Computed values

| crystal | space group | system | functional | calculated bandgap [eV] | measured |
|---|---|---|---|---|---|
| cubic LaAlO3 | Pm-3m | +1% biaxial strain in the (001) plane | HSE06@PBE | 4.96 | unstrained LaAlO3 (perovskite, R-3c): band gap 5.6 eV |
| dhcp aluminum | - | (0001) in-plane biaxial strain of +2.25% | LDA | 0.00 | unstrained Al (phase not stated): band gap 0 eV (a metal, no gap) |
| Mg2SbN3 | C2/c | - | HSE06 | 2.71 | - |
| HfWTi2Si4 | Pmm2 | - | HISS | 0.00 | - |
| In2GaAlSb2As2 | Cm | -1.6% axial strain in the [001] direction | PBEsol | 0.00 | - |
| Mo4Mn5CrCo2 | C2/m | - | HSE06 | 0.00 | - |
| MnAu2Ga | Fm-3m | on the lattice of MnRh2Ga | PBEsol | 0.00 | - |
| CdLa2MnO6 | R-3 | - | HISS | 3.98 | - |
| calcium hydride | P4_2/mnm | - | PBE0 | 5.20 | - |
| ThPb | I41/amd | - | r²SCAN+SOC | 0.00 | - |
| cubic rubidium hexabromotellurate | - | - | r2SCAN | 2.14 | optical gap 2.0 eV (300 K, diffuse reflectance) |
| MgGe12 | - | isolated sheet | LDA | 0.00 | - |
| Cr3WTi2C6 | C2/m | -4.5% axial strain in the [010] direction | PBEsol+DMFT | 0.00 | - |
| Na2La2SbCl5 | I4/mmm | - | r²SCAN+D3(BJ) | 0.28 | - |
| La4RhAg3 | Pmm2 | - | HSEsol | 0.00 | - |
| NaV2S2O | P4/mmm | - | r2SCAN | 0.00 | - |
| Sb7O5F11 | C2 | external pressure of 7.5 GPa | GW (G0W0@HSE06) | 5.73 | - |
| Cu3Au-type Pd3Sn | - | (111) in-plane biaxial strain of +1.5% | AK13 | 0.00 | - |
| NiCuAl | Imma | external pressure of 4.5 GPa | HISS | 0.00 | - |
| Ti3SeTe5 | P3m1 | in the Zr3SeTe5 lattice | LDA | 0.00 | - |
| FeCSi | C2/m | FM ordering | PBEsol | 0.00 | - |
| C6H4F4Br2P2 | P-1 | at 3 GPa | MS1 | 2.70 | - |
| SrNiTeO6 | P312 | - | GW (G0W0@PBE) | 2.64 | - |
| K5LiSbAs | R3m | - | HSE06 | 1.03 | - |
| germanium telluride | P6_3/mmc | - | HSE06 | 0.00 | GeTe (amorphous): optical gap 0.7 eV (298 K, Tauc extrapolation, optical absorption) |
| Hf3ZrC3N | Amm2 | - | MN12-SX | 0.00 | - |
| RbGaHf2O6 | P4/mmm | (110) biaxial strain, ε∥ = +4.5%, ε⊥ = 0 | HSE06@PBE | 3.04 | - |
| SnAu2SbBi2 | Cm | external pressure of 2 GPa | HISS+SOC | 0.00 | - |
| Zn4Si3GeO12 | P-1 | - | HSE06 | 5.30 | - |
| In3B2SbAs4 | Imm2 | - | PBEsol | 0.00 | - |
| Zn3SiS2F6 | P-3m1 | - | DD-r²SCANH | 6.12 | - |
| BaRuPF | P4/nmm | -1% axial strain in the [100] direction | PBEsol+DMFT | 0.00 | - |